Simulation summary

r2SCAN, at 300 K with vibrations gives orthorhombic Zr3Ni4Si4 in Immm, No. 71 a mean atomic volume at T = 300 K (r²SCAN, lattice vibrations included) of 14.29 A^3/atom. r2SCAN, at 300 K with vibrations predicts that monoclinic Hf3SnO8 in P2, No. 3 has a mean atomic volume at T = 300 K (r²SCAN, lattice vibrations included) of 12.24 A^3/atom. r2SCAN, at 300 K with vibrations predicts that NiSn(BO3)2 in R-3 has a mean atomic volume at T = 300 K (r²SCAN, lattice vibrations included) of 9.54 A^3/atom. r2SCAN, at 300 K with vibrations gives tetragonal ScNiBC in P4/nmm, No. 129 a mean atomic volume at T = 300 K (r²SCAN, lattice vibrations included) of 10.74 A^3/atom. r2SCAN, at 300 K with vibrations predicts that CrB-type titanium monoboride has a mean atomic volume at T = 300 K (r²SCAN, lattice vibrations included) of 10.69 A^3/atom. In experiments on TiB (Pnma), the volume is 10.67 Å³/atom (diffraction). r2SCAN, at 300 K with vibrations gives trigonal Y2ZrN3 in P-3m1, No. 164 a mean atomic volume at T = 300 K (r²SCAN, lattice vibrations included) of 13.74 A^3/atom. r2SCAN, at 300 K with vibrations gives monoclinic Fe3NiP4 in Pm, No. 6 a mean atomic volume at T = 300 K (r²SCAN, lattice vibrations included) of 11.69 A^3/atom. r2SCAN, at 300 K with vibrations gives hexagonal Fe3GaSn2 in P6/mmm, No. 191 a mean atomic volume at T = 300 K (r²SCAN, lattice vibrations included) of 17.36 A^3/atom. r2SCAN, at 300 K with vibrations gives α-zinc pyrovanadate in C2/c, No. 15 a mean atomic volume at T = 300 K (r²SCAN, lattice vibrations included) of 13.24 A^3/atom. Experiment gives Zn2V2O7 (C2/m) a volume of 12.71 Å³/atom (diffraction). r2SCAN+rVV10, at 300 K with vibrations predicts that hexagonal Ba5Bi3 in P63/mcm, No. 193 has a mean atomic volume at T = 300 K (r²SCAN, lattice vibrations included) of 44.88 A^3/atom. r2SCAN, at 300 K with vibrations predicts that Y3Ga5O12 garnet has a mean atomic volume at T = 300 K (r²SCAN, lattice vibrations included) of 11.70 A^3/atom. Measurements on it find a volume of 11.55 Å³/atom (diffraction). r2SCAN, at 300 K with vibrations gives triclinic Cs2Li2TiO4 in P-1, No. 2 a mean atomic volume at T = 300 K (r²SCAN, lattice vibrations included) of 17.46 A^3/atom.